Simulation summary

formula & space group & case & functional & result & experiment \\
\hline
RbKPdBr4 & Pmmm & - & HSE & a-axis lattice constant 4.491 Å; b lattice parameter 7.499 Å; c 7.722 Å & - \\
Au1 Co2 S4 & I41/amd, no. 141 & Mg on the Co site (MgCo), 1 out of 8 & GGA-PBEsol & a-axis lattice constant 6.834 Å; c 9.656 Å; mean dopant-site bond length (CN = 6) 2.482 Å; relative variation of the volume per atom 3.208 % & - \\
Ir1 Pd4 Pt5 Si5 & C2, no. 5 & intermediate pair configuration & r²SCAN & a-axis lattice constant 5.685 Å; b lattice parameter 28.26 Å; c 5.691 Å; minimum Ir–Ir separation 3.999 Å & - \\
CaCo2P2 & P3221 & Ru substituting for Co (site 2 of 2), 1 in 12 & r²SCAN & a-axis lattice constant 6.378 Å; c 6.545 Å; mean dopant-site bond length (CN = 4) 2.245 Å; relative variation of the volume per atom 1.528 % & - \\
Al4 Ca2 Cu1 Ga3 & C222, no. 21 & Hg on the Ga site (HgGa) (5-fold site), 1 out of 9 & r²SCAN & a-axis lattice constant 5.900 Å; b lattice parameter 5.910 Å; c 11.12 Å; mean dopant-site bond length (CN = 5) 2.670 Å; relative variation of the volume per atom 0.856 % & - \\
F2 H2 Sn1 & P21, no. 4 & Ga on the Sn site (GaSn), 1 out of 6 & rVV10 & a-axis lattice constant 5.180 Å; b lattice parameter 5.151 Å; c 5.751 Å; mean dopant-site bond length (CN = 4) 2.004 Å; relative variation of the volume per atom -1.194 % & - \\
HfO2 & C2/m & - & r²SCAN & a-axis lattice constant 6.033 Å; b lattice parameter 8.834 Å; c 5.650 Å; density ρ 8.144 g cm⁻³; mean nearest-neighbor separation 2.040 Å; lattice parameter β (conventional cell) 121.2 deg & HfO2 (tetragonal, P42/nmc): density 10.1 g/cm³ \\
Ca2 P3 Pt7 Zn1 & I-4m2, no. 119 & Pd on the Pt site (PdPt) (site 1 of 4), 1 out of 14 & r²SCAN & a-axis lattice constant 4.022 Å; c 26.76 Å; mean dopant-site bond length (CN = 12) 2.822 Å; relative variation of the volume per atom -0.047 % & - \\
Ca2 Ge1 O4 & Fddd, no. 70 & In on the Ge site (InGe), 1 out of 4 & r²SCAN & a-axis lattice constant 6.401 Å; b lattice parameter 10.32 Å; c 12.18 Å; mean dopant-site bond length (CN = 4) 2.013 Å; relative variation of the volume per atom 3.125 % & - \\
Y4SnPTe2 & P2/m & - & r²SCAN & a-axis lattice constant 7.421 Å; b lattice parameter 4.266 Å; c 7.517 Å & - \\
As1 S3 Sc4 & Cmmm, no. 65 & - & r²SCAN & a-axis lattice constant 7.478 Å; b lattice parameter 10.57 Å; c 3.740 Å; density ρ 3.940 g cm⁻³; mean nearest-neighbor separation 2.634 Å; mean S–neighbor distance (6 nearest neighbors) 2.638 Å & - \\
Pd5 Ti3 & P4/mmm, no. 123 & Nb on the Pd site (NbPd) (next to 9 Pd and 5 Ti), 1 out of 20 & r²SCAN & a-axis lattice constant 3.253 Å; c 11.70 Å; mean dopant-site bond length (CN = 14) 2.912 Å; relative variation of the volume per atom 0.776 % & - \\
Cu4 La4 O4 S1 Se3 & P4mm, no. 99 & Gd on the La site (GdLa) (site 3 of 3), 1 out of 8 & GGA-PBEsol & a-axis lattice constant 5.637 Å; c 8.551 Å; mean dopant-site bond length (CN = 4) 2.248 Å; relative variation of the volume per atom -0.885 % & - \\
wurtzite CdTe & P63mc, no. 186 & - & r²SCAN & a-axis lattice constant 4.632 Å; c 7.597 Å; density ρ 5.647 g cm⁻³; mean nearest-neighbor separation 2.840 Å; minimum distance between any two atoms 2.840 Å & a = 4.57, c = 7.47 Å (hexagonal), density 5.9 g/cm³ (wurtzite, 300 K) \\
Ca1 Ga1 Zn3 & I4mm, no. 107 & In on the Ga site (InGa), 1 out of 5 & r²SCAN & a-axis lattice constant 4.217 Å; c 10.72 Å; mean dopant-site bond length (CN = 5) 2.685 Å; relative variation of the volume per atom 2.218 % & - \\
As3 Ge1 La6 S2 & P-1, no. 2 & - & r²SCAN & a-axis lattice constant 4.331 Å; b lattice parameter 8.659 Å; c 9.671 Å & - \\
T′-La4Ni3O8 & - & - & r²SCAN & a-axis lattice constant 3.932 Å; c 26.30 Å & a = 3.97, c = 26.092 Å (single crystal, 295 K, synchrotron single-crystal XRD) \\
In3 Sc2 Zn3 & Pmmm, no. 47 & Nb on the Sc site (NbSc), 1 out of 8 & r²SCAN & a-axis lattice constant 4.235 Å; b lattice parameter 4.258 Å; c 8.446 Å; mean dopant-site bond length (CN = 12) 2.962 Å; relative variation of the volume per atom -1.364 % & - \\
Ir1 P1 S3 Se1 & P-1, no. 2 & Bi on the Se site (BiSe), 1 out of 6 & r2SCAN+D3(BJ) & a-axis lattice constant 5.798 Å; b lattice parameter 6.900 Å; c 6.905 Å; mean dopant-site bond length (CN = 3) 2.671 Å; relative variation of the volume per atom 1.012 % & - \\
chalcopyrite CuBS2 & - & As on the Cu site (AsCu), 6.25% As doping & GGA-PBEsol & a-axis lattice constant 4.993 Å; c 8.954 Å; mean dopant-site bond length (CN = 4) 2.435 Å; relative variation of the volume per atom 1.406 % & - \\
Be1 P2 & P41212, no. 92 & Li on the Be site (LiBe), 1 out of 16 & r²SCAN & a-axis lattice constant 4.809 Å; c 17.26 Å; mean dopant-site bond length (CN = 4) 2.380 Å; relative variation of the volume per atom 1.283 % & - \\
Bi2 In2 Sb2 Te9 & C2/m, no. 12 & - & r2SCAN+D3(BJ) & a-axis lattice constant 22.35 Å; b lattice parameter 4.309 Å; c 10.57 Å; density ρ 6.819 g cm⁻³; mean nearest-neighbor separation 2.981 Å; lattice parameter β (conventional cell) 102.5 deg & - \\
Ni3 O6 Pt1 & R3, no. 146 & Co on the Ni site (CoNi) (site 3 of 3), 1 out of 12 & r²SCAN & a-axis lattice constant 4.995 Å; c 13.48 Å; mean dopant-site bond length (CN = 6) 2.043 Å; relative variation of the volume per atom 0.146 % & - \\
Mn2 Ni5 Pt3 & P4/mmm, no. 123 & Pd on the Ni site (PdNi) (site 2 of 3), 20% Pd doping & GGA-PBEsol & a-axis lattice constant 2.714 Å; c 17.35 Å; mean dopant-site bond length (CN = 12) 2.725 Å; relative variation of the volume per atom 3.607 % & - \\
Cd2 S3 Se1 Zn2 & R3m, no. 160 & Au on the Cd site (AuCd) (site 1 of 4), 1 out of 12 & r²SCAN & a-axis lattice constant 3.979 Å; c 80.30 Å; mean dopant-site bond length (CN = 4) 2.482 Å; relative variation of the volume per atom -0.904 % & - \\
CaNiO & P42/mmc & - & GGA-PBEsol & a-axis lattice constant 3.590 Å; c 6.553 Å; density ρ 4.514 g cm⁻³; mean nearest-neighbor separation 2.007 Å; mean Ni–neighbor distance (2 nearest neighbors) 1.795 Å & - \\
1T-VS2 & P-3m1 & Ag substituting for V, 1 in 9 & r2SCAN+D3(BJ) & a-axis lattice constant 3.301 Å; c 5.574 Å; mean dopant-site bond length (CN = 6) 2.470 Å; relative variation of the volume per atom 1.089 % & - \\
Zr4N3 & Cmmm & - & r²SCAN & a-axis lattice constant 6.479 Å; b lattice parameter 9.164 Å; c 3.266 Å; density ρ 6.970 g cm⁻³; mean nearest-neighbor separation 2.264 Å; mean N–neighbor distance (6 nearest neighbors) 2.283 Å & - \\
F1 O2 Ta1 & Ima2, no. 46 & Mo on the Ta site (MoTa), 1 out of 8 & GGA-PBEsol & a-axis lattice constant 5.609 Å; b lattice parameter 5.623 Å; c 7.659 Å; mean dopant-site bond length (CN = 6) 1.952 Å; relative variation of the volume per atom -0.627 % & - \\
Nb1 Ru1 Ti1 W1 & Pmmm, no. 47 & - & r²SCAN & a-axis lattice constant 3.148 Å; b lattice parameter 4.432 Å; c 4.507 Å & - \\
Pb2SnSSe2 & P-3m1 & Ag substituting for Sn, 1 in 4 & r²SCAN & a-axis lattice constant 4.227 Å; c 10.48 Å; mean dopant-site bond length (CN = 6) 2.929 Å; relative variation of the volume per atom -2.924 % & - \\
Au3 Pd4 Sn2 & C2/m, no. 12 & - & r²SCAN & a-axis lattice constant 8.660 Å; b lattice parameter 4.170 Å; c 8.666 Å; density ρ 13.64 g cm⁻³; mean nearest-neighbor separation 2.772 Å; lattice parameter β (conventional cell) 102.8 deg & - \\